{"formula": "Ga2TeSe", "sg": "P-3m1", "case": "-1.5% uniaxial strain along [1-100]", "xc": "PBE0", "calculated band-gap energy [eV]": 1.76, "experimental value": "GaTe0.5Se0.5 (alloy, monoclinic, C2/m): band gap = 1.8 eV (nanostructure, photoluminescence)"}
{"formula": "rhombohedral ordered Hg0.6Zn0.4Se0.4Te0.6", "sg": "R3m, #160", "case": "+1.2% strain applied along the [11-20] axis", "xc": "DFT-PBE", "calculated band-gap energy [eV]": 0.00}
{"formula": "trigonal ordered Mg0.5Zn0.5Se", "sg": "P3m1, #156", "xc": "DFT-PBE", "calculated band-gap energy [eV]": 1.55}
{"formula": "NaCl-type MgSe", "xc": "PBE0", "calculated band-gap energy [eV]": 3.40, "experimental value": "MgSe (zinc blende, F-43m): band gap = 4.05 eV (300 K)"}